DFT results

Task: estimate the G₀W₀@r2SCAN result for RbHf2Br9 [No. 13].
Answer: least direct gap by G0W0 from r2SCAN 5.46 eV and excess of the least direct gap over the band gap by G0W0 from r2SCAN 0.10 eV

Task: estimate the G₀W₀@r2SCAN result for Zn2P2S6 [C2/m] (start: r²SCAN).
Answer: least direct gap by G0W0 from r2SCAN 3.84 eV and excess of the least direct gap over the band gap by G0W0 from r2SCAN 0.26 eV

Q: What does G₀W₀@r2SCAN give for Sr2PdO3 [No. 71]?
A: The least direct gap by G0W0 from r2SCAN is 2.55 eV and the excess of the least direct gap over the band gap by G0W0 from r2SCAN is 0.39 eV.

Task: estimate the G₀W₀@r2SCAN result for ordered Mg0.25Cd0.75Se [No. 215] (start: r²SCAN).
Answer: least direct gap by G0W0 from r2SCAN 2.38 eV and excess of the least direct gap over the band gap by G0W0 from r2SCAN 0.00 eV

Task: estimate the G₀W₀@r2SCAN result for barium indium oxide [No. 46] (start: r²SCAN).
Answer: least direct gap by G0W0 from r2SCAN 2.57 eV and excess of the least direct gap over the band gap by G0W0 from r2SCAN 0.00 eV
Experiment gives Ba2In2O5 (Ima2) an optical gap of 2.94 eV (at an unstated temperature, by diffuse reflectance spectroscopy, on a polycrystal).

Task: estimate the G₀W₀@r2SCAN result for TmAcO3 [No. 62] (remark: 4f levels left out).
Answer: least direct gap by G0W0 from r2SCAN 6.55 eV and excess of the least direct gap over the band gap by G0W0 from r2SCAN 0.04 eV

Task: estimate the G₀W₀@r2SCAN result for Ba3Sb2O6 [No. 2] (start: r²SCAN).
Answer: least direct gap by G0W0 from r2SCAN 4.86 eV and excess of the least direct gap over the band gap by G0W0 from r2SCAN 0.06 eV

Task: estimate the G₀W₀@r2SCAN result for orthorhombic MgSiN2 [Pna21] (start: r²SCAN).
Answer: least direct gap by G0W0 from r2SCAN 6.75 eV and excess of the least direct gap over the band gap by G0W0 from r2SCAN 0.45 eV
Experiment gives MgSiN2 (Pna21) a smallest direct gap of 6.35 eV (film, optical transmittance).

Q: What does G₀W₀@r2SCAN give for CoNbO4 [No. 12] (start: r²SCAN)?
A: The least direct gap by G0W0 from r2SCAN is 1.82 eV and the excess of the least direct gap over the band gap by G0W0 from r2SCAN is 0.00 eV.

Task: estimate the G₀W₀@r2SCAN result for Hf3O3N2 [No. 63] (start: r²SCAN).
Answer: least direct gap by G0W0 from r2SCAN 5.17 eV and excess of the least direct gap over the band gap by G0W0 from r2SCAN 0.18 eV

Task: estimate the G₀W₀@r2SCAN result for ordered InTe0.5Se0.5 [No. 187] (start: r²SCAN).
Answer: least direct gap by G0W0 from r2SCAN 0.99 eV and excess of the least direct gap over the band gap by G0W0 from r2SCAN 0.00 eV

Q: What does G₀W₀@r2SCAN give for RbYS2 [No. 166] (start: r²SCAN)?
A: The least direct gap by G0W0 from r2SCAN is 4.80 eV and the excess of the least direct gap over the band gap by G0W0 from r2SCAN is 0.74 eV.

Q: What does G₀W₀@r2SCAN give for cubic indium(III) phosphide [No. 216] (start: r²SCAN)?
A: The least direct gap by G0W0 from r2SCAN is 1.45 eV and the excess of the least direct gap over the band gap by G0W0 from r2SCAN is 0.00 eV.
Measurements on it find a band gap of 1.34 eV (zincblende, 300 K).

Task: estimate the G₀W₀@r2SCAN result for KDyO2 [No. 166] (remark: 4f levels left out).
Answer: least direct gap by G0W0 from r2SCAN 6.37 eV and excess of the least direct gap over the band gap by G0W0 from r2SCAN 0.00 eV

Q: What does G₀W₀@r2SCAN give for TlAcO3 [P21/m]?
A: The least direct gap by G0W0 from r2SCAN is 3.04 eV and the excess of the least direct gap over the band gap by G0W0 from r2SCAN is 0.32 eV.

Q: What does G₀W₀@r2SCAN give for magnesium selenate [No. 63] (start: r²SCAN)?
A: The least direct gap by G0W0 from r2SCAN is 7.16 eV and the excess of the least direct gap over the band gap by G0W0 from r2SCAN is 0.10 eV.

Task: estimate the G₀W₀@r2SCAN result for SnGe2O6 [No. 15] (start: r²SCAN).
Answer: least direct gap by G0W0 from r2SCAN 5.31 eV and excess of the least direct gap over the band gap by G0W0 from r2SCAN 0.14 eV

Q: What does G₀W₀@r2SCAN give for Ca2ZrTiGe2O10 [No. 2] (start: r²SCAN)?
A: The least direct gap by G0W0 from r2SCAN is 5.73 eV and the excess of the least direct gap over the band gap by G0W0 from r2SCAN is 0.09 eV.

Q: What does G₀W₀@r2SCAN give for Cs3BP2 [C2/c] (start: r²SCAN)?
A: The least direct gap by G0W0 from r2SCAN is 3.13 eV and the excess of the least direct gap over the band gap by G0W0 from r2SCAN is 0.10 eV.

Task: estimate the G₀W₀@r2SCAN result for YSiSe3 [No. 14] (start: r²SCAN).
Answer: least direct gap by G0W0 from r2SCAN 3.24 eV and excess of the least direct gap over the band gap by G0W0 from r2SCAN 0.16 eV

Q: What does G₀W₀@r2SCAN give for tantalum oxide nitride [No. 12] (start: r²SCAN)?
A: The least direct gap by G0W0 from r2SCAN is 3.74 eV and the excess of the least direct gap over the band gap by G0W0 from r2SCAN is 0.25 eV.
In the lab, TaON (C2/m) shows a smallest direct gap of 2.59 eV (powder, optical).

Task: estimate the G₀W₀@r2SCAN result for Al2Te4O11 [No. 14] (start: r²SCAN).
Answer: least direct gap by G0W0 from r2SCAN 5.00 eV and excess of the least direct gap over the band gap by G0W0 from r2SCAN 0.08 eV

Q: What does G₀W₀@r2SCAN give for silver tetrathiophosphate [No. 31] (start: r²SCAN)?
A: The least direct gap by G0W0 from r2SCAN is 2.44 eV and the excess of the least direct gap over the band gap by G0W0 from r2SCAN is 0.03 eV.
In experiments on Ag3PS4 (Pmn21), the band gap is 2.43 eV (powder, diffuse reflectance).

Task: estimate the G₀W₀@r2SCAN result for B4 magnesium selenide (start: r²SCAN).
Answer: least direct gap by G0W0 from r2SCAN 4.61 eV and excess of the least direct gap over the band gap by G0W0 from r2SCAN 0.00 eV
Experimentally, MgSe (zincblende, F-43m) has a band gap of 4.0 eV.

Q: What does G₀W₀@r2SCAN give for Mg2HgZnSe4 [No. 121] (start: r²SCAN)?
A: The least direct gap by G0W0 from r2SCAN is 2.55 eV and the excess of the least direct gap over the band gap by G0W0 from r2SCAN is 0.00 eV.

Q: What does G₀W₀@r2SCAN give for SrIn2O4 [Pnma] (start: r²SCAN)?
A: The least direct gap by G0W0 from r2SCAN is 3.92 eV and the excess of the least direct gap over the band gap by G0W0 from r2SCAN is 0.05 eV.
Measurements on it find a band gap of 3.67 eV (orthorhombic, powder, diffuse reflectance).

Task: estimate the G₀W₀@r2SCAN result for Lu3SbO7 [No. 63] (start: r²SCAN).
Answer: least direct gap by G0W0 from r2SCAN 5.55 eV and excess of the least direct gap over the band gap by G0W0 from r2SCAN 0.41 eV

Task: estimate the G₀W₀@r2SCAN result for chalcopyrite silver aluminum diselenide (start: r²SCAN).
Answer: least direct gap by G0W0 from r2SCAN 2.61 eV and excess of the least direct gap over the band gap by G0W0 from r2SCAN 0.00 eV
As measured, it has a band gap of 2.55 eV.

Task: estimate the G₀W₀@r2SCAN result for Ca3NF3 [No. 221] (start: r²SCAN).
Answer: least direct gap by G0W0 from r2SCAN 4.34 eV and excess of the least direct gap over the band gap by G0W0 from r2SCAN 0.00 eV

Q: What does G₀W₀@r2SCAN give for BeAl2SiN4 [No. 121] (start: r²SCAN)?
A: The least direct gap by G0W0 from r2SCAN is 5.51 eV and the excess of the least direct gap over the band gap by G0W0 from r2SCAN is 0.00 eV.

Q: What does G₀W₀@r2SCAN give for lead sulphide [No. 62] (start: r²SCAN)?
A: The least direct gap by G0W0 from r2SCAN is 1.85 eV and the excess of the least direct gap over the band gap by G0W0 from r2SCAN is 0.05 eV.
As measured, PbS (rocksalt, Fm-3m) has a smallest direct gap of 0.41 eV (300 K).

Q: What does G₀W₀@r2SCAN give for wurtz-kesterite Li2ZnSnS4 (start: r²SCAN)?
A: The least direct gap by G0W0 from r2SCAN is 3.99 eV and the excess of the least direct gap over the band gap by G0W0 from r2SCAN is 0.00 eV.
Experimentally, it has a band gap of 2.87 eV (powder, diffuse reflectance).